Calculated properties

crystal; space group; case; expt.; method; remark; E_vac − EF [eV]
bare β-Mo2N(001); -; -; -; RPBE; -; 3.64
Ni1 Si1; Pnma; (101) facet, outer planes as cut: Si/Ni/Ni/Ni2 at depths of 0.0/0.1/0.2/1.6 Å, axes: 5.2 × 3.4 × 5.6 Å; Ni1 Si1 (Pnma): work function 4.82 eV; rev-vdW-DF2; not checked against measurements; 4.77
Cu(100) under 3% of biaxial compression; -; -; -; r2SCAN+rVV10; -; 4.70
Si2 W1; -; (2 2 -1)-oriented surface, C11b structure, unreconstructed, vicinal to (110), second lowest-energy edge termination in PBEsol at midway chemical potentials, whose least coordinated atom is Si with 5 neighbours, stoichiometric; -; RPBE on rescaled PBEsol geometries; not checked against measurements; 4.29
Hf1 Si1; Pnma; (111) facet, outer planes as cut: Hf/Hf/Si/Hf at depths of 0.0/0.3/0.6/0.7 Å, axes: 6.9 × 3.8 × 5.2 Å; -; rev-vdW-DF2; not checked against measurements; 3.66
Al3 Sc1; Pm-3m; (110) facet, outer planes as cut: AlSc/Al2/AlSc/Al2 at depths of 0.0/1.4/2.9/4.3 Å; -; optB88-vdW//rev-vdW-DF2; not checked against measurements; 3.83
bare CoSi2(111), ending in a Si-Co-Si trilayer; -; -; -; r2SCAN+rVV10; -; 5.33
Ru; P63/mmc; (10-15) facet, outer planes as cut: Ru/Ru/Ru/Ru at depths of 0.0/0.1/0.8/0.9 Å; Ru (hcp, P63/mmc): work function 4.8 eV (polycrystal); r2SCAN+rVV10//rev-vdW-DF2; not checked against measurements; 4.66
Al1 Ru1; Pm-3m; (401) facet, unreconstructed, vicinal to Al-ended (100), second lowest-energy edge termination in PBEsol at midway chemical potentials, whose least coordinated atom is Al with 8 neighbours, with 0.5 fewer Al atoms per period than the crystal and its terraces would have; -; RPBE on rescaled PBEsol geometries; not checked against measurements; 3.72
Ni1 Si2; Fm-3m; (311) facet, outer planes as cut: Si/Si/Ni/Si at depths of 0.0/0.8/1.2/1.6 Å; Ni1 Si2 (Fm-3m): work function 5.03 eV; r2SCAN+rVV10//rev-vdW-DF2; not checked against measurements; 4.87
Al1 Cu1; C2/m; (111) facet, outer planes as cut: Cu/Al/Al/Cu2 at depths of 0.0/0.7/0.8/1.1 Å, axes: 12.1 × 4.1 × 6.9 Å; -; rev-vdW-DF2; not checked against measurements; 4.57
Ta; Im-3m; (3 2 -1)-oriented surface, non-reconstructed, misoriented from the (110) plane; -; GGA-PBEsol; not checked against measurements; 4.23
ZrAl3; I4/mmm; (103) surface, outer planes as cut: Al/Zr/Al/Zr at depths of 0.0/0.4/0.8/1.3 Å, axes: 4.0 × 4.0 × 17.3 Å; ZrAl3 (phase not stated): work function 3.31 eV (1400 K, approximate); rev-vdW-DF2; not checked against measurements; 4.08
Co1 Si1; P213; (201) facet, outer planes as cut: Si/Co/Co/Co at depths of 0.0/0.2/0.3/0.8 Å; Co1 Si1 (P213): work function 4.87 eV (polycrystal); rev-vdW-DF2; not checked against measurements; 4.90
Ir1 Si1; Pnma; (201) facet, outer planes as cut: Ir/IrSi/IrSi/Ir at depths of 0.0/0.2/1.2/1.5 Å, axes: 5.6 × 3.3 × 6.3 Å; Ir1 Si1 (Pnma): work function 5.08 eV (photoemission in UHV); rev-vdW-DF2; not checked against measurements; 4.88
Al2 Pt1; Fm-3m; (111) facet, outer planes as cut: Al/Al/Pt/Al at depths of 0.0/1.7/2.6/3.4 Å; -; rev-vdW-DF2; not checked against measurements; 4.50
Al3Ta; I4/mmm; (213) surface, outer planes as cut: Al/Al/Ta/Al at depths of 0.0/0.4/0.7/1.1 Å, axes: 3.8 × 3.8 × 8.6 Å; Al3Ta (phase not stated): work function 3 eV (1500 K, approximate); RPBE//rev-vdW-DF2; not checked against measurements; 4.09
Si1 Ti1; Pnma; (111) facet, outer planes as cut: Ti/Ti/Si/Ti at depths of 0.0/0.3/0.5/0.7 Å, axes: 6.5 × 3.6 × 5.0 Å; -; RPBE//rev-vdW-DF2; not checked against measurements; 3.25
Mo1 Si2; -; (1 1 -1)-oriented surface, C11b structure, unreconstructed, vicinal to (110), third lowest-energy edge termination in PBEsol at midway chemical potentials, whose least coordinated atom is Mo with 5 neighbours, with 1 fewer Si atom per period than the crystal and its terraces would have; -; r2SCAN+rVV10 on rescaled PBEsol geometries; "not checked against measurements; run without spin, though a magnetic state lies lower"; 3.65
RhSi; Pnma; (011) surface, outer planes as cut: Rh2/Rh2/Si2/Si2 at depths of 0.0/0.3/1.0/2.1 Å, axes: 5.6 × 3.1 × 6.4 Å; -; r2SCAN+rVV10//rev-vdW-DF2; not checked against measurements; 4.69
Rh2Si; Pnma; (110) surface, outer planes as cut: Si/Rh/Rh/Rh at depths of 0.0/0.2/0.6/0.8 Å, axes: 5.5 × 3.9 × 7.4 Å; -; r2SCAN+rVV10//rev-vdW-DF2; not checked against measurements; 4.81
Al1 Ni1; Pm-3m; (210) facet, miscut from (110), not reconstructed, second most favorable edge in PBEsol at the middle of the chemical potential range, most undercoordinated atom Ni with 8 neighbors, 0.5 Al atoms per period short of the bulk-plus-terrace count; Al1 Ni1 (CsCl structure (B2), Pm-3m): work function 4.81 eV ((110) face, photoemission low-energy cutoff); GGA-PBEsol; not checked against measurements; 4.64
Rh(111) with Pd in a quarter of its top layer; -; -; -; r2SCAN+rVV10; "the slab's magnetism may be an artefact; the added element's arrangement is assumed"; 5.18
Al3 Nb1; I4/mmm; (211) facet, outer planes as cut: Al/Al/Nb/Al at depths of 0.0/0.4/0.8/1.3 Å, axes: 3.8 × 3.8 × 8.6 Å; -; rev-vdW-DF2; not checked against measurements; 4.60